## MgSiO3 perovskite, substitutional Na impurity at the Mg site, 1 in 8
CAM-B3LYP results
calculated widest gap near the Fermi level: 6.597 eV
net spin moment of the cell: 1 μB
largest spin moment on one atom: 0.669 μB
observed: undoped MgSiO3 (enstatite, Pbca): band gap = 8.8 eV (300 K, normal-incidence specular reflectance)

## SrCaSi [P4/nmm]
DFT (r2SCAN) results
elastic constant C11: 69.81 GPa
elastic constant C12: 3.17 GPa
elastic constant C13: 26.37 GPa
elastic constant C33: 63.68 GPa
Poisson's ratio (Hill average): 0.250
longitudinal speed of sound in a polycrystal: 4.767 km/s

## MgLaNi4 [F-43m], neutral Mg-on-Ni antisite, 24-atom cell, from the pure elements
AM05 results
remark: doubtful: it includes the strain energy of another functional's geometry
defect formation energy: 0.52 eV

## orthorhombic TlSbO4 [Cmmm]
DFT (r2SCAN) results
remark: doubtful
calculated band gap: 0.26 eV

## tetragonal BaAl2S4 [I422], (100) surface plane, 3.8 Å film
DFT (LDA) results
ionization potential: 5.97 eV

## monoclinic Ca2LaYGa4Si4 [C2/m]
hybrid DFT (HSE06) results
energy of formation: -0.58 eV per atom

## monoclinic MgPbBr4 [P2/m], two-dimensional (2D) nanosheet, 1 layer
r2SCAN+D3(BJ) results
ionization potential: 6.90 eV

## Pt4In7Fe [Immm], close pair
TM results
remark: doubtful: it includes the strain energy of another functional's geometry
interaction energy of the pair (negative for attraction): -0.088 eV

## monoclinic SnGaF5 [C2/c], substitutional Bi impurity at the Sn site, 1 in 4
MN15 results
calculated gap between filled and empty levels: 3.536 eV
net spin moment of the cell: 1 μB
largest spin moment on one atom: 0.429 μB

## trigonal CaAg2S2 [P-3m1], (11-20) surface plane, 10.3 Å film
DFT (PBEsol) results
electron affinity: 3.79 eV

## monoclinic InGa5Te4S2 [Cm], two-dimensional (2D) nanosheet, 2 layers
BEEF-vdW results
hole mass (harmonic mean over directions): 1.469 m_e

## hexagonal MgSc4C2S [P-6m2], (11-20) surface plane, 6.7 Å film
PET-OMat-S (machine-learned potential) results
surface energy: 1.24 J/m²

## tetragonal YScInAl [P4mm], substitutional Ga impurity at the In site, 1 in 8
DFT (r2SCAN) results
density of states within about 0.4 eV of the Fermi level: 0.554 states/eV per atom

## monoclinic Na2PuCl6 [C2/m]
LDA+U results
largest spin moment on one atom: 4.335 μB

## LaY5As6 [C2/m]
r2SCAN+SOC results
density of states within about 0.4 eV of the Fermi level: 0.080 states/eV per atom

## rhombohedral MgCd3STe3 [R3m], (11-20) surface plane, 11.2 Å film
HISS results
ionization potential: 6.25 eV

## monoclinic CoPd3Ni4 [C2/m], substitutional Fe impurity at the Co site, 1 in 4
DFT (PBEsol) results
substitution energy: -0.41 eV

## orthorhombic Nb8Fe [Fmmm]
DFT (r2SCAN) results
density of states within about 0.2 eV of the Fermi level: 0.979 states/eV per atom

## monoclinic Hf2PtS3Se3 [Cm], two-dimensional (2D) nanosheet, 2 layers
MACE-MPA-0+D3(BJ) (machine-learned potential) results
cleavage energy: 0.51 J/m²

## RbTlCdSe2 [C2/m], As substituting for Se (3-fold site), 1 in 12
DFT (r2SCAN) results
net spin moment of the cell: 1 μB
largest spin moment on one atom: 0.362 μB

## monoclinic In5PAs3Sb [C2], substitutional Si impurity at the As site (site 2 of 3), 1 in 9
DFT (PBEsol) results
substitution energy: 1.40 eV

## trigonal HfZrNbS6 [P312], two-dimensional (2D) nanosheet, 1 layer
vdW-DF-cx results
remark: doubtful: it includes the strain energy of another functional's geometry
energy of formation: -1.48 eV per atom

## monoclinic Zr6MoAg [C2/m]
PET-OMat-S (machine-learned potential) results
volume: 21.3 Å³ per atom

## monoclinic Rb2ThSnS4 [P2/m], substitutional Sr impurity at the Rb site (site 2 of 2), 1 in 8
hybrid DFT (HSE06) results
remark: doubtful: the run may have ended in a false, metastable or unconverged electronic or spin state
calculated widest gap near the Fermi level: 1.489 eV
net spin moment of the cell: 0.000 μB
largest spin moment on one atom: 0.000 μB

## hexagonal YCuP [P63/mmc], neutral Y interstitial, 24-atom cell, from the pure elements
mBEEF results
remark: doubtful: it includes the strain energy of another functional's geometry
defect formation energy: 5.03 eV

## orthorhombic Sr4SiGe3 [Pmm2], substitutional Al impurity at the Ge site (site 1 of 3), 1 in 12
SG4 results
density of states within about 0.4 eV of the Fermi level: 0.419 states/eV per atom

## CaMgHg2Zn3S7 [Cm]
hybrid DFT (HSE06) results
mean distance from Mg to its 4 nearest neighbours: 2.455 Å
mean distance from Ca to its 4 nearest neighbours: 2.681 Å

## tetragonal HfGeO4 [I41/amd]
hybrid DFT (HSE06) results
volume: 11.5 Å³ per atom
observed: HfGeO4 (I41/a): volume = 10.34 Å³/atom (diffraction)

## TlGaF6 [R-3], neutral F vacancy, 32-atom cell
DFT (PBEsol) results
net spin moment of the cell: 0.926 μB
largest spin moment on one atom: 0.231 μB

## trigonal Sc2ZrN3 [P-3m1], substitutional Ti impurity at the Zr site, 1 in 4
DFT (r2SCAN) results
lattice constant a: 3.178 Å
lattice constant c: 7.800 Å
mean distance from the doped site to its 6 nearest neighbours: 2.208 Å
change in volume per atom: -1.902 %

## γ-InSe [R3m], Li substituting for Se (site 1 of 2), 1 in 14
DFT (PBEsol) results
remark: doubtful
net spin moment of the cell: 0.000 μB
largest spin moment on one atom: 0.000 μB

## cubic Ti3Zn3N [Fd-3m], substitutional P impurity at the N site, 1 in 4
DFT (PBEsol) results
substitution energy: 1.99 eV